Calculated properties

* AuF (space group I4/mmm): r2SCAN+D3(BJ) (remark: doubtful) unit-cell edge length c 10.65 Å
* KLiSnN2 (space group P-4m2), +1% biaxial strain in the (100) plane: PBEsol unit-cell edge length c 6.280 Å, mass density 3.709 g/cm3, average nearest-neighbor distance 2.246 Å, min. Li–1NN distance 2.101 Å, longest Li–neighbour distance in the first coordination sphere 2.117 Å, strain along the (100) plane normal -0.454 %
* BaCu2S2 (space group I4/mmm), -2% uniaxial strain along [100]: PBEsol unit-cell edge length c 12.51 Å, mass density 6.028 g/cm3, average nearest-neighbor distance 2.522 Å, min. S–1NN distance 2.352 Å, longest S–neighbour distance in the first coordination sphere 2.369 Å, average lateral strain 0.483 % [observed: BaCu2S2 (I4/mmm): a = 3.907, c = 12.648 Å (film, grazing-incidence X-ray diffraction)]
* InPb4Te5 (space group I4/mmm), -2% [100] uniaxial strain: r2SCAN unit-cell edge length c 32.53 Å, mass density 7.765 g/cm3, average nearest-neighbor distance 3.216 Å, min. Pb–1NN distance 3.226 Å, longest Pb–neighbour distance in the first coordination sphere 3.283 Å, average lateral strain 0.627 %
* Na2BiNbO6 (space group R3): PBEsol (remark: doubtful) unit-cell edge length c 13.85 Å
* FeRuCo3Ni3 (space group P-4m2), +1% uniaxial strain along [100]: PBE unit-cell edge length c 7.026 Å, mass density 9.236 g/cm3, average nearest-neighbor distance 2.496 Å, min. Ru–1NN distance 2.526 Å, longest Ru–neighbour distance in the first coordination sphere 2.559 Å, average lateral strain -0.354 %
* Mn3Co3Sn2 (space group P4mm), +1.5% [100] uniaxial strain: PBEsol (remark: not the ground state) unit-cell edge length c 7.100 Å, mass density 9.117 g/cm3, average nearest-neighbor distance 2.570 Å, min. Mn–1NN distance 2.533 Å, longest Mn–neighbour distance in the first coordination sphere 2.726 Å, average lateral strain -0.544 %
* PtCoO2 (space group R-3m), -4.5% uniaxial strain along [11-20]: r2SCAN unit-cell edge length c 17.96 Å, mass density 11.82 g/cm3, average nearest-neighbor distance 1.912 Å, min. Pt–1NN distance 2.005 Å, longest Pt–neighbour distance in the first coordination sphere 2.005 Å, average lateral strain 1.196 % [observed: unstrained PtCoO2 (delafossite 3R, R-3m): c = 17.808 Å (300 K, hexagonal setting, x-ray diffraction)]
* HfZrO4 (space group P-4m2), +2.4% (100) biaxial strain: PBE unit-cell edge length c 5.389 Å, mass density 7.875 g/cm3, average nearest-neighbor distance 2.057 Å, min. Hf–1NN distance 2.042 Å, longest Hf–neighbour distance in the first coordination sphere 2.078 Å, strain along the (100) plane normal -1.864 %
* Hf2Zr2N3 (space group R3m), -2.25% (10-10) biaxial strain: PBE unit-cell edge length c 31.20 Å, mass density 10.43 g/cm3, average nearest-neighbor distance 2.233 Å, min. N–1NN distance 2.195 Å, longest N–neighbour distance in the first coordination sphere 2.330 Å, strain along the (10-10) plane normal 1.597 %
* BePbAs2 (space group R3m), -2.4% [11-20] uniaxial strain: PBE unit-cell edge length c 20.38 Å, mass density 6.385 g/cm3, average nearest-neighbor distance 2.421 Å, min. Be–1NN distance 2.317 Å, longest Be–neighbour distance in the first coordination sphere 2.367 Å, average lateral strain 0.550 %
* SrPdO2 (space group P4/mmm), -1% (100) biaxial strain: PBEsol unit-cell edge length c 3.356 Å, mass density 6.864 g/cm3, average nearest-neighbor distance 2.163 Å, min. O–1NN distance 2.002 Å, longest O–neighbour distance in the first coordination sphere 2.035 Å, strain along the (100) plane normal 0.656 %
* GaAlNP (space group P3m1), -3% (10-10) biaxial strain: PBEsol unit-cell edge length c 5.642 Å, mass density 3.944 g/cm3, average nearest-neighbor distance 2.004 Å, min. Al–1NN distance 1.860 Å, longest Al–neighbour distance in the first coordination sphere 1.860 Å, strain along the (10-10) plane normal 2.731 %
* HfZrGe2O8 (space group I-4), +1% [110] uniaxial strain: PBE unit-cell edge length c 10.62 Å, mass density 7.032 g/cm3, average nearest-neighbor distance 1.854 Å, min. Zr–1NN distance 2.146 Å, longest Zr–neighbour distance in the first coordination sphere 2.291 Å, average lateral strain -0.334 %
* Sr2ZrSnO6 (space group I4/m), -2% (110) biaxial strain: PBEsol unit-cell edge length c 8.079 Å, mass density 6.108 g/cm3, average nearest-neighbor distance 2.139 Å, min. Sr–1NN distance 2.561 Å, longest Sr–neighbour distance in the first coordination sphere 2.847 Å, strain along the (110) plane normal 1.311 %
* TlGaF4 (space group I-4m2): PBE (remark: doubtful) unit-cell edge length c 3.894 Å, avg. NN distance at the Tl site (8 neighbors) 2.999 Å
* Ni2STe (space group P-6m2): PBE (remark: doubtful) unit-cell edge length c 5.263 Å
* CaGa2 (space group R-3m): PBEsol unit-cell edge length c 27.89 Å, mass density 4.146 g/cm3, average nearest-neighbor distance 2.679 Å
* NbF5 (space group I4/m): r2SCAN+D3(BJ) unit-cell edge length c 4.057 Å, mass density 3.800 g/cm3, average nearest-neighbor distance 1.890 Å [observed: NbF5 (monoclinic, C2/m): density = 3.54 g/cm³ (single crystal)]
* RbLaTiO4 (space group I4mm), -0.8% (100) biaxial strain: PBEsol unit-cell edge length c 16.62 Å, mass density 4.980 g/cm3, average nearest-neighbor distance 2.171 Å, min. Ti–1NN distance 1.732 Å, longest Ti–neighbour distance in the first coordination sphere 1.935 Å, strain along the (100) plane normal 0.398 %
* PbGe2C (space group R3m), -1.6% (11-20) biaxial strain: PBEsol unit-cell edge length c 18.81 Å, mass density 7.503 g/cm3, average nearest-neighbor distance 2.161 Å, min. C–1NN distance 1.961 Å, longest C–neighbour distance in the first coordination sphere 1.961 Å, strain along the (11-20) plane normal 0.934 %
* MgZnO2 (space group R-3m), +2% [1-100] uniaxial strain: PBEsol unit-cell edge length c 14.56 Å, mass density 5.244 g/cm3, average nearest-neighbor distance 2.106 Å, min. O–1NN distance 2.099 Å, longest O–neighbour distance in the first coordination sphere 2.186 Å, average lateral strain -0.503 %
* Pd2TeSeS2 (space group Pc), +1.2% [001] uniaxial strain: r2SCAN (remark: doubtful) unit-cell edge length c 8.415 Å
* α-LiBi, +2.4% [100] uniaxial strain: PBEsol (remark: doubtful: the k-mesh, or the interpolation on it, may be too coarse) unit-cell edge length c 4.145 Å, mass density 7.768 g/cm3, average nearest-neighbor distance 3.141 Å, min. Li–1NN distance 3.141 Å [observed: unstrained LiBi (tetragonal, P4/mmm): density = 7.43 g/cm³ (X-ray); unstrained LiBi (α, P4/mmm): a = 3.37, c = 4.26 Å]
* NiCuAl (space group I4mm), -1% biaxial strain in the (100) plane: PBEsol unit-cell edge length c 8.192 Å, mass density 7.066 g/cm3, average nearest-neighbor distance 2.456 Å, min. Cu–1NN distance 2.495 Å, longest Cu–neighbour distance in the first coordination sphere 2.973 Å
* CrS2 (space group P-3m1): rev-vdW-DF2 unit-cell edge length c 5.304 Å
* Nb3Co3Ge2Si (space group P-62m), -1% (10-10) biaxial strain: PBEsol unit-cell edge length c 3.630 Å, mass density 8.652 g/cm3, average nearest-neighbor distance 2.426 Å, min. Co–1NN distance 2.328 Å, longest Co–neighbour distance in the first coordination sphere 2.892 Å, strain along the (10-10) plane normal 0.960 %
* K2PdC2 (space group P-3m1), -2.25% (10-10) biaxial strain: PBEsol unit-cell edge length c 5.112 Å, mass density 3.010 g/cm3, average nearest-neighbor distance 2.069 Å, min. C–1NN distance 1.263 Å, longest C–neighbour distance in the first coordination sphere 1.263 Å [observed: unstrained K2PdC2 (P-3m1): c = 5.294 Å (4 K, neutron powder diffraction)]
* WMoO6 (space group I4/mmm), +1.5% biaxial strain in the (100) plane: PBEsol unit-cell edge length c 15.45 Å, mass density 5.588 g/cm3, average nearest-neighbor distance 1.876 Å, min. W–1NN distance 1.848 Å, longest W–neighbour distance in the first coordination sphere 1.960 Å, strain along the (100) plane normal -1.167 %
* Lu2Ge2O5 (space group P-3m1): PBE (remark: doubtful) unit-cell edge length c 13.67 Å
* ZnSe (space group P4/nmm): r2SCAN+D3(BJ) (remark: doubtful) unit-cell edge length c 5.345 Å
* In3PSb2 (space group I4/mmm), +1.6% [100] uniaxial strain: r2SCAN unit-cell edge length c 17.71 Å, mass density 6.578 g/cm3, average nearest-neighbor distance 2.831 Å, min. Sb–1NN distance 2.975 Å, longest Sb–neighbour distance in the first coordination sphere 3.190 Å, average lateral strain -0.542 %